## aluminum germanide Al3Ge (Pm-3m)
PBEsol+D3(BJ) results
lowest optical phonon at the zone centre (negative if imaginary): 101.8 cm⁻¹

## cadmium scandium oxide CdSc2O4 (P-42m)
DFT-PBEsol results
hole mass (harmonic mean over directions): 1.889 m_e
shear modulus (Hill average): 21.89 GPa
Young's modulus (Hill average): 59.94 GPa
elastic constant C11: 98.86 GPa
elastic constant C12: 82.10 GPa

## rocksalt PbSe (Fm-3m), under biaxial strain of -0.5% in the (110) plane
r²SCAN+rVV10 results
volume: 28.8 Å³/atom
experimental value: unstrained PbSe (Fm-3m): volume 28.45 Å³/atom (120 K, diffraction)

## Sc2TiCu3 intermetallic (Cmmm)
MACE-MPA-0 (machine-learned potential) results
shear modulus (Hill average): 41.11 GPa
Young's modulus (Hill average): 107.2 GPa
Poisson's ratio (Hill average): 0.303
longitudinal speed of sound in a polycrystal: 5.115 km/s
transverse speed of sound in a polycrystal: 2.719 km/s
elastic Debye temperature: 356.4 K

## stannite-type Ag2ZnSnS4
mBEEF results
formation energy: -0.44 eV/atom

## francium silver oxide FrAgO2 (Cmcm)
DFT-r2SCAN results
static dielectric constant: 7.1

## CaRhGeSi2 (I4mm)
r²SCAN+SOC results
volume: 17.8 Å³/atom

## LiPtAl2 intermetallic (Fm-3m)
DFT-PBEsol results
phonon-limited resistivity at 300 K: 6.3 μΩ cm

## copper vanadium sulfide Cu2VS4 (P-42m), under biaxial strain of +1.6% in the (001) plane
r²SCAN+D3(BJ) results
volume: 20.6 Å³/atom

## CuInSiTe4 (I-4)
DFT (LDA) results
remark: without LO-TO splitting
highest zone-center phonon frequency: 349 cm-1

## tantalum boride TaB4 (P6_3/mmc)
DFT-HSE06 results
lowest optical phonon at the zone centre (negative if imaginary): 102.9 cm⁻¹

## Ni2AuSn2 (P3m1), at 3 GPa
DFT-HSE06 results
remark: without LO-TO splitting
highest zone-center phonon frequency: 249 cm-1

## TiV2Co6Sn3 intermetallic (Immm), P = 8 GPa
DFT (LDA) results
density of states within about 0.4 eV of the Fermi level: 1.137 states/eV per atom
spin polarisation near the Fermi level: 1.52 %
largest spin moment on one atom: 0.843 μB

## LaYSbTe (R3m)
DFT-PBEsol results
resistivity times mean free path, ρλ (mean over directions): 20.30 10⁻¹⁶ Ω m²
resistivity times mean free path, ρλ (in the basal plane): 20.98 10⁻¹⁶ Ω m²
resistivity times mean free path, ρλ (along c): 19.07 10⁻¹⁶ Ω m²
Poisson's ratio (Hill average): 0.276
longitudinal speed of sound in a polycrystal: 4.068 km/s
transverse speed of sound in a polycrystal: 2.264 km/s

## Cu2HgSnSe2Te2 (Fmm2), +0.5% strain applied along the [010] axis
DFT-r2SCAN results
density of states within about 0.2 eV of the Fermi level: 0.085 states/eV per atom
energy relative to the unstrained cell: 0.123 meV/atom
uniaxial stress, positive in tension: 0.268 GPa

## Ag2HgGeTe2S2 (C2)
vdW-DF results
formation energy: -0.24 eV/atom

## potassium aluminum telluride KAlTe2 (I4/mcm)
DFT (LDA) results
volume: 29.9 Å³/atom

## Si6GeCSn4 (C2), under biaxial strain of -1.2% in the (001) plane
DFT-PBEsol results
remark: without LO-TO splitting
highest zone-center phonon frequency: 595 cm-1

## Mg2SiO4 (P-3m1), +1.5% (0001) biaxial strain, out-of-plane dimension fixed
evGW0@r²SCAN results
calculated band gap: 7.86 eV
experimental value: unstrained Mg2SiO4 (forsterite, Pnma): band gap 7.8 eV

## FrBe2BO3F2 (R32)
DFT (LDA) results
mean electron effective mass: 0.44 m_e

## Ag3Pt4Zn intermetallic (I4/mmm), at the lattice parameters of Mg3Pt4Zn
DFT-r2SCAN results
density of states within about 0.2 eV of the Fermi level: 0.388 states/eV per atom

## titanium copper antimonide TiCu5Sb (P4/mmm)
LAK results
density of states within about 0.2 eV of the Fermi level: 0.702 states/eV per atom

## niobium platinum germanide NbPtGe (P2_1/m)
DFT-PBEsol results
mean distance from the Nb site to its 12 nearest neighbours: 2.828 Å

## K4SiGeSb4 (I222)
DFT (LDA) results
remark: doubtful: the gap is so narrow that the bands may be inverted
mean electron effective mass: 0.42 m_e

## Na2BiInTe4 (P2/m)
DFT-PBEsol results
shear modulus (Hill average): 16.99 GPa
Young's modulus (Hill average): 43.00 GPa
Poisson's ratio (Hill average): 0.266
longitudinal speed of sound in a polycrystal: 3.000 km/s
transverse speed of sound in a polycrystal: 1.695 km/s
elastic Debye temperature: 178.8 K

## ScInAl2N4 (P2/m), -1% biaxial strain in the (001) plane
M06 results
calculated smallest direct gap: 3.932 eV

## thallium tantalum telluride Tl3TaTe4 (I-43m)
DFT-PBEsol results
bulk modulus: 22 GPa

## In2PSb (I-42d)
PET-MAD-S 1.6 (machine-learned potential) results
shear modulus (Hill average): 24.55 GPa
Young's modulus (Hill average): 63.79 GPa
elastic constant C11: 74.00 GPa
elastic constant C12: 41.72 GPa
elastic constant C13: 42.70 GPa
elastic constant C33: 73.66 GPa

## lead oxide PbO (Pmn2_1)
mTASK results
calculated band gap: 2.96 eV
experimental value: PbO (α-PbO litharge, tetragonal, P4/nmm): band gap 1.92 eV

## Mn4Co3Ni intermetallic (P4/mmm)
HISS results
calculated band gap: 0.00 eV

## wurtzite CdSe, under biaxial strain of +0.5% in the (10-10) plane
bond-order (force field) results
volume: 27.8 Å³/atom
experimental value: unstrained CdSe (P63mc): volume 28.05 Å³/atom (diffraction)

## Rb2CdF2Cl2 (I4/mmm)
B3LYP+SOC results
calculated smallest direct gap: 5.532 eV